{"formula": "beta-indium monoselenide", "case": "two-dimensional crystal, layer number N = 1", "xc": "HSEsol", "calculated band gap [eV]": 2.43, "measured": "bulk InSe (P63/mmc): band gap = 1.34 eV (single crystal, 17 K, optical absorption edge)"}
{"formula": "Ag3Al", "sg": "Pmmn", "xc": "PBEsol", "calculated band gap [eV]": 0.00}
{"formula": "CdZnO2", "sg": "Pmn21", "xc": "LDA", "remark": "doubtful: the gap is so narrow that the bands may be crossed or inverted", "calculated band gap [eV]": 0.02}
{"formula": "Pb3SSe2", "sg": "Immm", "case": "(100) surface, 8.5 Å film", "xc": "HSE06", "calculated band gap [eV]": 1.67}